Computed values

Compound, Symmetry, System, Theory, Result, experimental value
Pb₂MgSSe₂, No. 44, -, HSE06, theoretical lowest direct bandgap 1.676 eV; hole conductivity effective mass (directional harmonic mean) 0.222 m0, -
NaLiCdO2, P3m1, -, HSE06, theoretical lowest direct bandgap 2.275 eV, -
Hf₂N₂O, No. 12, -, HSE06, theoretical lowest direct bandgap 3.281 eV, -
modified spinel magnesium orthosilicate, -, -, B3PW91, theoretical lowest direct bandgap 6.924 eV, "Mg2SiO4 (forsterite, Pnma): band gap 8.8 eV"
BiInO₃ (bismuth indate), No. 8, -, HSE06, theoretical lowest direct bandgap 4.622 eV, -
AgAlSe₂ (silver aluminum selenide), No. 115, "+2.4% biaxial strain in the (001) plane, other dimensions held", mBJ+SOC, theoretical lowest direct bandgap 1.627 eV, unstrained AgAlSe2 (I-42d): band gap 2.5 eV
Al₅P₃As₂, No. 44, at 1 GPa, HSE06, theoretical lowest direct bandgap 2.151 eV, -
YSc₂In₃N₆, No. 156, -, TASK, theoretical lowest direct bandgap 2.509 eV, -
BeNaAgSiSe4, I-4, -0.8% uniaxial strain along [110], RS-DDH, theoretical lowest direct bandgap 2.866 eV, -
Ge₃Se₄O₂, No. 1, -1.2% biaxial strain in the (010) plane, HSE06, theoretical lowest direct bandgap 2.484 eV, -
AlPO₄ (aluminum phosphate), No. 65, -, HSE06, theoretical lowest direct bandgap 5.470 eV, -
BaCaBiTaO₆, No. 146, -, SOGGA11-X, theoretical lowest direct bandgap 6.084 eV, -
monoclinic Ga2S3, Cc, at 4 GPa, MN12-SX, theoretical lowest direct bandgap 3.247 eV, Ga2S3 (Cc) at ambient pressure: band gap 2.8 eV
Mg₃N₂ (magnesium nitride), No. 167, at 8 GPa, HSE06, theoretical lowest direct bandgap 2.705 eV, "Mg3N2 (anti-bixbyite, Ia-3) at ambient pressure: band gap 2.8 eV"
CdHg₃O₄, No. 6, "+2% biaxial strain in the (010) plane, other dimensions held", HSEsol+SOC, theoretical lowest direct bandgap 2.051 eV, -
CdGa2O4, P-42m, -, HSE06, theoretical lowest direct bandgap 3.141 eV, "CdGa2O4 (Fd-3m): band gap 3.5 eV (powder, diffuse reflectance)"
CsYIn2I4Br2, P1, -1% uniaxial strain along [001], GW (G0W0 from r²SCAN), theoretical lowest direct bandgap 4.068 eV, -
Mg₂SnS₃O, No. 8, +5.4% shear strain between [001] and [010], DD-r²SCANH, theoretical lowest direct bandgap 1.974 eV, -
Sn₃STe₂, No. 8, -, LC-ωPBE, theoretical lowest direct bandgap 3.907 eV, -
Cu2CdTiS2Se2, Fmm2, -, PBEsol, theoretical lowest direct bandgap 0.684 eV, -
AuInS₂, No. 122, -, HSEsol+SOC, theoretical lowest direct bandgap 0.166 eV, -
BaSnN₂, No. 129, on the lattice of BaTiN2, r²SCAN+rVV10, theoretical lowest direct bandgap 0.517 eV, -
Ga2Al2As3Sb, C2, -1% biaxial strain in the (001) plane, HISS, theoretical lowest direct bandgap 1.861 eV; E_strained − E_unstrained 2.187 meV per atom; half-trace of the in-plane stress tensor (compression negative) -1.478 GPa, -
Sr₂In₂O₅, No. 121, -, DSH, theoretical lowest direct bandgap 4.508 eV, -